Simulation summary

compound & space group & case & measured & functional & remark & maximum zone-center phonon frequency (no LO-TO splitting) [cm⁻¹] \\
\hline
orthorhombic SnGeSi4 & Imm2 & -1.5% (001) biaxial strain & - & DFT-PBEsol & without LO-TO splitting & 470 \\
tetragonal lanthanum cobalt iron oxide (La2CoFeO6) & P4/mmm & - & - & SevenNet-l3i5 (machine-learned potential) & without LO-TO splitting & 610 \\
YPtBi & F-43m & +1.6% uniaxial strain along [001] & - & MACE-MPA-0+D3(BJ) (machine-learned potential) & without LO-TO splitting & 157 \\
zinc-blende ZnS & F-43m & +1.6% uniaxial strain along [001] & unstrained ZnS (F-43m): highest zone-centre phonon = 277 cm⁻¹ (Raman scattering at room temperature) & PET-OMAD-S (machine-learned potential) & without LO-TO splitting & 278 \\
fluorite-type lutetium dihydride & - & -3% biaxial (001) strain at constant perpendicular cell length & unstrained LuH2 (Fm-3m): highest zone-centre phonon = 1200 cm⁻¹ (powder, Raman spectroscopy) & PET-OMat-S (machine-learned potential) & without LO-TO splitting & 1264 \\
orthorhombic tantalum niobium phosphide (TaNbP2) & Imm2 & +0.5% uniaxial strain parallel to [100] & - & DFT-PBE & doubtful: the k-mesh, or the interpolation on it, may be too coarse; without LO-TO splitting & 392 \\
tetragonal Fe2PtPd intermetallic & I4/mmm & - & - & EAM (force field) & without LO-TO splitting & 247 \\
trigonal HgZn2SeTe2 & P3m1 & - & - & DFT (r2SCAN) & without LO-TO splitting & 214 \\
monoclinic Hf2Pt2S7Se & Cm & - & - & PET-OMat-S (machine-learned potential) & without LO-TO splitting & 354 \\
hexagonal sodium lithium oxide (NaLiO2) & P6_3/mmc & - & - & DFT-PBEsol & without LO-TO splitting & 738 \\
rhombohedral zirconium titanium nitride (Zr6TiN7) & R-3m & - & - & PET-OMat-S (machine-learned potential) & without LO-TO splitting & 521 \\
aluminum chloride & - & sheet & - & DFT (r2SCAN) & without LO-TO splitting & 495 \\
tetragonal TiNiAl2 intermetallic & I4/mmm & +3% uniaxial strain parallel to [001] & - & MACE-MPA-0 (machine-learned potential) & without LO-TO splitting & 333 \\
orthorhombic SnGeO4 & Cmmm & +3% biaxial (010) strain at constant perpendicular cell length & - & rigid-ion Morse (force field) & without LO-TO splitting & 852 \\
rhombohedral cadmium zinc sulfide (CdZnS2) & R3m & - & - & PET-OMat-S (machine-learned potential) & without LO-TO splitting & 309 \\
trigonal titanium disulfide & P-3m1 & - & - & PBE+D3(BJ) & without LO-TO splitting & 383 \\
2H-germanium & - & - & highest zone-centre phonon = 299 cm⁻¹ (4-layer polytype, powder, Raman) & DFT (r2SCAN) & without LO-TO splitting & 296 \\
L10 CuNi & - & +2% uniaxial strain parallel to [100] & - & DFT-PBEsol & without LO-TO splitting & 289 \\
rhombohedral PbGe2C & R3m & - & - & MACE-MPA-0 (machine-learned potential) & without LO-TO splitting & 482 \\
CoNiTe2 & P-3m1 & +2% uniaxial strain along [0001] & - & DFT (r2SCAN) & without LO-TO splitting & 183 \\
rhombohedral Ga2Al3As4Sb & R3m & - & - & GFN1-xTB (tight binding) & without LO-TO splitting & 395 \\
B2 ruthenium aluminide & - & - & - & PET-OMAD-S (machine-learned potential) & without LO-TO splitting & 317 \\
trigonal Al3N2P & P3m1 & - & - & PET-OMat-S (machine-learned potential) & without LO-TO splitting & 768 \\
zinc blende copper(I) iodide & - & - & highest zone-centre phonon = 126 cm⁻¹ (300 K, inelastic neutron scattering) & DFT-PBEsol & without LO-TO splitting & 145 \\